Calculated properties

4H diamond (carbon) (space group P6_3/mmc) was studied in PBEsol, where its Hill-averaged shear modulus G_H equals 530.1 GPa, its aggregate Young's modulus Y (VRH) equals 1143 GPa, its elastic constant C11 equals 1197 GPa, its elastic constant C12 equals 109.5 GPa and its elastic constant C13 equals 42.80 GPa. In experiments on C (diamond, Fd-3m), the shear modulus is 535.7 GPa (isotropic polycrystal average) and the Young's modulus is 1000 GPa (type IIa).
Within PET-OMAD-S (machine-learned potential), TiAl3-type Pd3Tl is found to have a Hill-averaged shear modulus G_H of 45.12 GPa, an aggregate Young's modulus Y (VRH) of 123.4 GPa, an elastic constant C11 of 203.2 GPa, an elastic constant C12 of 109.8 GPa, an elastic constant C13 of 146.2 GPa and an elastic constant C33 of 191.4 GPa.
MoWC (space group R3m) was studied in SevenNet-l3i5 (machine-learned potential), where its Hill-averaged shear modulus G_H equals 76.87 GPa, its aggregate Young's modulus Y (VRH) equals 208.3 GPa, its elastic constant C11 equals 325.8 GPa, its elastic constant C12 equals 180.3 GPa, its elastic constant C13 equals 193.2 GPa and its elastic constant C33 equals 380.6 GPa.
Within PBEsol, MoSi2-type Al2Os (-0.5% (110) biaxial strain) is found to have a Hill-averaged shear modulus G_H of 154.0 GPa, an aggregate Young's modulus Y (VRH) of 370.4 GPa, a ΔE vs. the undeformed cell of 1.012 meV per atom, a mean in-plane stress σ_∥ (positive = tensile) of -2.339 GPa and a Poisson's ratio (Voigt–Reuss–Hill average) of 0.202.
Within SevenNet-0 (machine-learned potential), MoWCSi (space group Pmm2) (remark: doubtful: it relaxed to a cell whose proportions differ from the given one's by over 8%) is found to have a Hill-averaged shear modulus G_H of 60.03 GPa, an aggregate Young's modulus Y (VRH) of 166.3 GPa, a Poisson's ratio (Voigt–Reuss–Hill average) of 0.385, a polycrystalline longitudinal elastic wave velocity v_l of 5.658 km s⁻¹, a transverse wave speed c_T in a polycrystalline solid of 2.444 km s⁻¹ and a Debye temperature from elastic constants of 347.7 K.
defect chalcopyrite HgAl2Se4 (space group I-4) was studied in PET-OMAD-S (machine-learned potential), where its Hill-averaged shear modulus G_H equals 19.49 GPa, its aggregate Young's modulus Y (VRH) equals 49.44 GPa, its elastic constant C11 equals 51.56 GPa, its elastic constant C12 equals 22.98 GPa, its elastic constant C13 equals 29.77 GPa and its elastic constant C33 equals 52.88 GPa.
Within PET-MAD-S 1.6 (machine-learned potential), Ti2NbMoN4 (space group Cmmm) is found to have a Hill-averaged shear modulus G_H of 108.8 GPa, an aggregate Young's modulus Y (VRH) of 288.0 GPa, a Poisson's ratio (Voigt–Reuss–Hill average) of 0.323, a polycrystalline longitudinal elastic wave velocity v_l of 7.655 km s⁻¹, a transverse wave speed c_T in a polycrystalline solid of 3.916 km s⁻¹ and a Debye temperature from elastic constants of 607.0 K.
Within PBEsol, cubic lead(II) fluoride (under an applied pressure of 5 GPa) is found to have a Hill-averaged shear modulus G_H of 24.12 GPa, an aggregate Young's modulus Y (VRH) of 66.97 GPa, an elastic constant C11 of 133.9 GPa, an elastic constant C12 of 82.81 GPa and an elastic constant C44 of 23.20 GPa. As measured, PbF2 (Fm-3m) has a C44 of 20.8 GPa (at room temperature, on a single crystal). As measured, PbF2 (Fm-3m) at ambient pressure has a C11 of 96.08 GPa (single crystal, single-crystal elastic measurement). As measured, PbF2 (cubic, Fm-3m) at ambient pressure has a C12 of 47.2 GPa (single crystal, 300 K). As measured, PbF2 (fluorite, Fm-3m) at ambient pressure has a shear modulus of 22.97 GPa (single crystal, 300 K, Hill average of single-crystal constants, ultrasonic pulse). As measured, PbF2 (β, Fm-3m) at ambient pressure has a Young's modulus of 60.6 GPa.